DFT results

Formula & Symmetry & System & Theory & Remark & Result & measured \\
\hline
HfFe$_{4}$Pt intermetallic & F$\bar{4}$3m & Ti dopant on a Hf site, 1 in 4 & DFT-PBEsol & doubtful & lattice constant a 6.720 Å; mean distance from the doped site to its 16 nearest neighbours 2.794 Å; change in volume per atom -1.442 % & - \\
Ti$_{6}$RuAlC$_{4}$ (titanium ruthenium aluminum carbide) & P$\bar{6}$m2 & Si dopant on an Al site, 1 in 4 & r2SCAN+D3(BJ)-ATM & - & density of states within about 0.4 eV of the Fermi level 0.359 states/eV per atom & - \\
FeGe (iron germanide) & Pm$\bar{3}$m & - & DFT-PBEsol & - & longitudinal speed of sound in a polycrystal 5.665 km/s; transverse speed of sound in a polycrystal 2.559 km/s; elastic Debye temperature 378.0 K & FeGe (cubic B20, P213): Debye temperature 390 K (single crystal, calorimetric, low-temperature specific heat) \\
MoAlB$_{4}$ (molybdenum aluminum boride) & Immm & - & PBEsol+DMFT & - & largest lasting moment of a d shell in the paramagnet 0.106 μB; largest instantaneous moment of a d shell 1.693 μB & - \\
CaY$_{2}$O$_{4}$ (calcium yttrium oxide) & Cmcm & - & DD-PBE0 & - & computed band gap 5.36 eV & - \\
LiLa2FeO6 & R-3 & Br substituting for Fe, 1 in 4 & DFT-HSE06 & not the ground state; doubtful: it includes the strain energy of another functional's geometry & substitution energy 6.83 eV & - \\
Zr$_{2}$ScPt$_{3}$Zn$_{3}$ intermetallic & Amm2 & - & DFT-r2SCAN & - & transverse speed of sound in a polycrystal 1.970 km/s; elastic Debye temperature 255.5 K & - \\
CsHgBrI$_{2}$ & P2$_{1}$/m & - & DFT-r2SCAN & - & mean distance from I to its nearest neighbour 2.752 Å & - \\
ZrSn$_{3}$Se$_{8}$ (zirconium tin selenide) & P$\bar{1}$ & I dopant on a Se site (site 1 of 4), 1 in 16 & DFT (LDA) & doubtful: it includes the strain energy of another functional's geometry & substitution energy -1.12 eV & - \\
MnCr$_{2}$TiSe$_{6}$ (manganese chromium titanium selenide) & R3 & Zn dopant on a Cr site (site 1 of 2), 1 in 6 & DFT-PBEsol & - & net spin moment of the cell 0.909 μB; largest spin moment on one atom 3.438 μB & - \\
Ba2HfZrSn4O14 & C2 & - & DD-RSH-CAM & - & computed band gap 5.49 eV & - \\
Nb$_{2}$MoGe$_{6}$ (niobium molybdenum germanide) & C222 & (001)-oriented surface, 20.1 Å film & OFR2 & doubtful: it includes the strain energy of another functional's geometry & surface energy 1.70 J/m² & - \\
RhPt$_{3}$ intermetallic & I4/mmm & (100)-oriented surface, 7.8 Å film & HSE12s & - & computed band gap 0.00 eV & - \\
Li$_{4}$SrBi$_{2}$ intermetallic & R$\bar{3}$m & (11$\bar{2}$0)-oriented surface, 11.9 Å film & DFT-r2SCAN & - & surface energy 0.64 J/m² & - \\
SrOs$_{2}$O$_{6}$ (strontium osmium oxide) & P$\bar{3}$1m & (10$\bar{1}$1)-oriented surface, 3.4 Å film & HISS+SOC & - & computed smallest direct gap 0.638 eV & - \\
HfRu3C & Pm-3m & Ta substituting for Hf, 1 in 8 & r2SCAN-L & - & density of states within about 0.4 eV of the Fermi level 0.330 states/eV per atom & - \\
Ti3NTe & Cmcm & W substituting for Ti (site 2 of 2), 1 in 18 & DFT-r2SCAN & - & lattice constant a 3.382 Å; lattice constant b 11.16 Å; lattice constant c 7.988 Å; mean distance from the doped site to its 2 nearest neighbours 2.176 Å; change in volume per atom 0.189 % & - \\
Na$_{2}$H$_{6}$PtO$_{6}$ & P$\bar{3}$ & two-dimensional (2D) nanosheet, 2 layers & HISS+SOC & - & computed band gap 5.72 eV & - \\
Y$_{3}$GaO (yttrium gallium oxide) & Pm$\bar{3}$m & neutral vacancy on the Y sublattice, 40-atom cell, from the pure elements & OFR2 & doubtful: it includes the strain energy of another functional's geometry & defect formation energy 0.62 eV & - \\
Ti$_{2}$ZnSb$_{3}$ (titanium zinc antimonide) & P$\bar{4}$m2 & Cd dopant on a Zn site, 1 in 4 & r2SCAN+SOC & - & density of states within about 0.4 eV of the Fermi level 0.619 states/eV per atom & - \\
CuGa$_{2}$AsTe$_{2}$ & F222 & - & DFT-r2SCAN & - & lattice constant a 5.883 Å; lattice constant b 5.884 Å; lattice constant c 17.85 Å; density 5.731 g/cm³; mean distance to the nearest neighbour 2.517 Å; mean distance from Cu to its 4 nearest neighbours 2.545 Å & - \\
TiAuAl & I4mm & (110) surface, 8.3 Å film & v2-sregTM & - & density of states within about 0.2 eV of the Fermi level 0.906 states/eV per atom & - \\
MgIn$_{8}$ intermetallic & I4/mmm & (001)-oriented surface, 4.9 Å film & DFT-r2SCAN & - & mean distance to the nearest neighbour 3.158 Å; distance between the film's outermost nuclei 2.551 Å; shortest distance between two atoms 3.120 Å & - \\
LaZnAl intermetallic & Pnma & (010)-oriented surface, 9.3 Å film & HISS & - & computed band gap 0.00 eV & - \\
Hg$_{5}$SeTe$_{4}$ (010) surface & Cm & 9.1 Å film & SevenNet-0+D3(BJ) (machine-learned potential) & doubtful: the cells may differ in a second way, such as a distortion that only some of them made, so their differences needn't come from the stated change & surface energy 0.21 J/m² & - \\
Li$_{2}$CaAg$_{2}$P$_{2}$ (lithium calcium silver phosphide) & R$\bar{3}$m & (11$\bar{2}$0)-oriented surface, 10.6 Å film & r2SCAN+SOC & doubtful: it includes the strain energy of another functional's geometry & surface energy 0.92 J/m² & - \\
Ti$_{2}$ZnGe$_{3}$ (titanium zinc germanide) & Amm2 & - & AM05 & - & density of states within about 0.2 eV of the Fermi level 0.506 states/eV per atom & - \\
UCu2As2 & P-3m1 & (11-20) surface, 8.0 Å film & rVV10 & - & net moment 0.40 μB per atom & - \\
Sr$_{2}$CaWN$_{4}$ (strontium calcium tungsten nitride) & Pmn2$_{1}$ & - & DFT-HSE06 & - & lattice constant a 7.650 Å; lattice constant b 6.823 Å; lattice constant c 5.674 Å & - \\
rhombohedral Bi & R-3m & Ag substituting for Bi, 1 in 32 & DFT-HSE06 & - & density of states within about 0.4 eV of the Fermi level 0.247 states/eV per atom & - \\
Sr$_{4}$IrO$_{6}$ (strontium iridium oxide) & R$\bar{3}$c & Mn dopant on an Ir site, 1 in 4 & DFT-PBEsol & - & net spin moment of the cell 6 μB; largest spin moment on one atom 2.513 μB & - \\
Ti10CuSb5 & C2 & neutral Ti vacancy (6-fold site), 32-atom cell, from the pure elements & SevenNet-l3i5 (machine-learned potential) & - & defect formation energy 1.17 eV & - \\